{"compound": "Cu3 Fe1", "space_group": "I4/mmm, no. 139", "method": "HSE03", "calculated energy band gap [eV]": 0.00}
{"compound": "Al2 Fe3 Mn1", "space_group": "Cmmm, no. 65", "system": "pressure: 8 GPa", "method": "LDA", "magnetic moment [μB/atom]": 0.23}
{"compound": "Cr2 Ti3", "space_group": "R-3m, no. 166", "method": "r²SCAN", "density [g/cm^3]": 5.659, "average nearest-neighbor distance [angstrom]": 2.469, "lattice parameter along the a axis [angstrom]": 4.345, "unit cell dimension c [angstrom]": 13.33, "mean distance d_avg of the 8 nearest atoms from the Cr site [angstrom]": 2.599}
{"compound": "ordered Cs0.5Rb0.5Te0.5Se0.5", "space_group": "P3m1, no. 156", "method": "rSCAN", "atomic volume [Å³/atom]": 46.5}
{"compound": "ordered PbS0.25Se0.25Te0.5", "space_group": "Pmmm, no. 47", "method": "GGA-PBEsol", "calculated energy band gap [eV]": 0.00}
{"compound": "Ta6Te3S", "space_group": "Amm2", "system": "at 6 GPa", "method": "r²SCAN+D3(BJ)", "lattice parameter along the a axis [angstrom]": 4.777, "b [angstrom]": 4.786, "unit cell dimension c [angstrom]": 17.32, "density [g/cm^3]": 12.58, "average nearest-neighbor distance [angstrom]": 2.723, "smallest first-neighbour distance of tantalum [angstrom]": 2.560}
{"compound": "ordered Mg0.25Cd0.75S0.5Se0.5", "space_group": "R3m, no. 160", "system": "(0001) plane strained biaxially by +3%", "method": "r²SCAN", "energy difference ΔE with respect to the unstrained lattice [meV/atom]": 14.47, "half-trace of the in-plane stress tensor (compression negative) [GPa]": 3.703}
{"compound": "MnFe3Co2Pt4", "space_group": "Pmm2", "system": "on the lattice of MnFe3Co2Ni4", "method": "r²SCAN", "average nearest-neighbor distance [angstrom]": 2.453, "mean distance d_avg of the 12 nearest atoms from the Pt site [angstrom]": 2.537}
{"compound": "TiFeCoAl", "space_group": "F-43m", "method": "MACE-MPA-0 (machine-learned potential)", "formation enthalpy [eV/atom]": -0.54}
{"compound": "O6 Pb2 Ru1 Ta1", "space_group": "P4/mmm, no. 123", "system": "pressure: 10 GPa", "method": "HSEsol", "max. atomic spin moment m_s [μB]": 0.766}
{"compound": "L12 Pt3Ag", "system": "under uniaxial strain of +1.5% in the [111] direction", "method": "GGA-PBEsol", "calculated energy band gap [eV]": 0.00}
{"compound": "Au1 Sb1 Sn1", "space_group": "F-43m, no. 216", "method": "HSE", "atomic volume [Å³/atom]": 25.9}
{"compound": "Al2 As1 In1 N2", "space_group": "P3m1, no. 156", "method": "r²SCAN", "formation enthalpy [eV/atom]": -0.87}
{"compound": "Mo1 Nb1 O5", "space_group": "Amm2, no. 38", "system": "pressure: 2 GPa", "method": "GGA-PBEsol", "atomic volume [Å³/atom]": 13.2}
{"compound": "ordered GaTe0.25Se0.25S0.5", "system": "two-dimensional structure, ε_xx = +1.5%, other strain components zero, x ∥ shortest lattice vector", "method": "LDA", "remark": "doubtful", "electron affinity χ [eV]": 4.36}
{"compound": "Ca1 Cs2 O4 Sn1", "space_group": "P2/m, no. 10", "method": "TM", "hole eff. mass (directional harmonic avg.) [mₑ]": 1.253}
{"compound": "cubic trihafnium tetranitride", "space_group": "I-43d, no. 220", "method": "HSE", "calculated energy band gap [eV]": 1.95, "measured": "band gap 1.8 eV (cubic (c-Hf3N4))"}
{"compound": "S1 Ti3", "space_group": "P6322, no. 182", "method": "GGA-PBEsol", "elastic stiffness constant C44 [GPa]": 25.32, "ν_VRH": 0.379, "longitudinal sound speed in the polycrystalline material [km s⁻¹]": 6.285, "isotropic aggregate V_S [km s⁻¹]": 2.772, "θ_D^el [K]": 365.5}
{"compound": "C2H8ClN5O", "space_group": "P-1", "system": "-3% uniaxial strain along [001]", "method": "r²SCAN+D3(BJ)", "remark": "doubtful", "electron band mass [mₑ]": 4.46}
{"compound": "As2 Mg1 Sn2", "space_group": "Cmc21, no. 36", "method": "r²SCAN-L", "remark": "doubtful: it includes the strain energy of another functional's geometry", "formation enthalpy [eV/atom]": -0.09}
{"compound": "N1 Sn1 Zr3", "space_group": "Cmcm, no. 63", "method": "r²SCAN", "compression modulus [GPa]": 144}
{"compound": "Ag3 Co4", "space_group": "R-3m, no. 166", "system": "under uniaxial strain of -1.5% in the [11-20] direction", "method": "EAM (force field)", "atomic volume [Å³/atom]": 13.8}
{"compound": "2H delafossite copper(I) aluminate", "system": "(10-10) plane strained biaxially by +1.5%", "method": "HSEsol", "calculated E_g^dir [eV]": 3.899}
{"compound": "As2 Fe3 O8", "space_group": "P-1, no. 2", "method": "HISS", "magnetic moment [μB/atom]": 0.92}
{"compound": "Ga1 In1 Mg1 O6 Si1", "space_group": "R3, no. 146", "method": "GGA-PBEsol", "formation enthalpy [eV/atom]": -2.29}
{"compound": "CsIBr", "space_group": "Cm", "system": "Cm order with 25% unlike pairs", "method": "MACE-MPA-0 (machine-learned potential)", "ΔE relative to the Cm ordered structure (100% unlike pairs) [meV/atom]": 16.59}
{"compound": "Ge1 O4 Ru1", "space_group": "Cmmm, no. 65", "system": "constrained to the RuWO4 lattice", "method": "LDA (VWN)", "average DOS within approximately ±0.2 eV of the Fermi level [states/eV per atom]": 0.627}
{"compound": "Ge3 Ni2 Pt1 Si3", "space_group": "Amm2, no. 38", "system": "pressure: 4 GPa", "method": "r²SCAN", "distance from nickel to the furthest atom in its first coordination sphere [angstrom]": 2.766, "volume change [%]": -3.780}
{"compound": "PbSrHf2O6", "space_group": "P4/mmm", "system": "at 6 GPa", "method": "r²SCAN", "atomic volume [Å³/atom]": 13.5}
{"compound": "C6H4F8N2O6", "space_group": "P-1", "system": "-1.5% uniaxial strain along [100], other dimensions held", "method": "rVV10", "remark": "doubtful", "hole eff. mass (directional harmonic avg.) [mₑ]": 7.973}
{"compound": "Co7 Fe2", "space_group": "P-31m, no. 162", "method": "EAM (force field)", "remark": "without LO-TO splitting", "highest-frequency Γ mode without LO–TO splitting [cm^-1]": 268}
{"compound": "Sb2O3 (diantimony trioxide)", "space_group": "P63mc, no. 186", "system": "pressure: 12 GPa", "method": "MS-B86bl", "atomic volume [Å³/atom]": 12.7, "measured": "Sb2O3 (Fd-3m) at ambient pressure: volume 17.10 Å³/atom (diffraction)"}